DFT results

Calculations on AlMnCr (I4mm, tetragonal) with LDA yield a volume per atom of 11.4 Å^3/atom. Calculations on Sr2TaNbF14 (Pm) with r2SCAN yield a volume per atom of 13.1 Å^3/atom. Calculations on ordered In0.25Ga0.75Te0.75S0.25 (P3m1, trigonal) ((0001)-plane biaxial strain: -2%) with PET-OMAD-S+D3(BJ) (machine-learned potential) yield a volume per atom of 26.4 Å^3/atom. With LDA, we obtain for AlCuNi2 (P4/mmm, tetragonal) a volume per atom of 10.8 Å^3/atom. Calculations on wurtzite MgTe (P63mc) (at 1 GPa) with mBEEF yield a volume per atom of 32.9 Å^3/atom. When MgTe (P63mc) at ambient pressure is measured, the volume is 32.42 Å³/atom (diffraction). Calculations on H3BOF4 (P-1) (at 1.5 GPa) with rVV10 yield a volume per atom of 8.5 Å^3/atom. Experiment gives H3BOF4 (P-1) at ambient pressure a volume of 9.84 Å³/atom (diffraction). Calculations on CaPd2Sn (R-3m) (+1.5% uniaxial strain along [1-100]) with r2SCAN yield a volume per atom of 21.4 Å^3/atom. Calculations on ordered Zr0.5Ti0.5PtSi (P-4m2, tetragonal) ((001)-plane biaxial strain: -1.5%) with PET-OMAD-S (machine-learned potential) yield a volume per atom of 17.4 Å^3/atom.